Ca6STeSe4 [C2/m] / HSE06 / calculated smallest direct gap: 3.483 eV
YLuO3 [Pnma] / HSE06 / calculated smallest direct gap: 6.111 eV
GeSi5 [C222] / HSE06 / calculated smallest direct gap: 1.192 eV
Sn2Mg3S4Se [R3m] / HSE06 / calculated smallest direct gap: 1.094 eV
Cd3S2Te [Cm] / evGW@r2SCAN / calculated smallest direct gap: 1.591 eV
okayamalite (Ca2B2SiO7), -2% uniaxial strain parallel to [100] / GW (G₀W₀@PBEsol) / calculated smallest direct gap: 8.511 eV
NaSnF2Cl [P21/m] / HSE06 / calculated smallest direct gap: 4.724 eV
C24H56BiI9N4 [P-1], +3% uniaxial strain along [010], other dimensions held / r2SCAN / calculated smallest direct gap: 2.279 eV; vs observed: unstrained C24H56BiI9N4 (P-1): optical gap = 1.58 eV (absorption onset)